Within DD-r2SCANH, ScNbO₄ [I4₁/amd] is found to have a calculated min. direct gap of 5.846 eV. In experiments on ScNbO4 (P2/c), the optical gap is 4.8 eV (from a fit with excitons, not a Tauc plot, at room temperature, by diffuse reflectance, on a powder). C6H3F5O3Se [P-1] (at 1.5 GPa) was studied in HSE06+D3(BJ), where its calculated min. direct gap equals 4.733 eV. Within DD-PBE0, CsKS [Pnma] (in the RbKS lattice) is found to have a calculated min. direct gap of 4.456 eV. AgCuHgGeTe₄ [I-4] (-0.8% [110] uniaxial strain) was studied in hybrid DFT (HSE06), where its calculated min. direct gap equals 0.231 eV. Within r2SCAN+rVV10, Se₂S [P1] (under biaxial strain of -3.6% in the (001) plane, other dimensions fixed) is found to have a calculated min. direct gap of 1.313 eV. AgH₂OCl [Pmma] (-2% equibiaxial strain in (001)) was studied in DFT-LDA, where its calculated min. direct gap equals 1.423 eV. Within hybrid DFT (HSE06), Pb₄GeS₂Se₃ [R-3m] is found to have a calculated min. direct gap of 0.682 eV. Within DFT (r2SCAN), CaLiP [P63/mmc] (on the lattice of SrLiP) is found to have a calculated min. direct gap of 1.821 eV.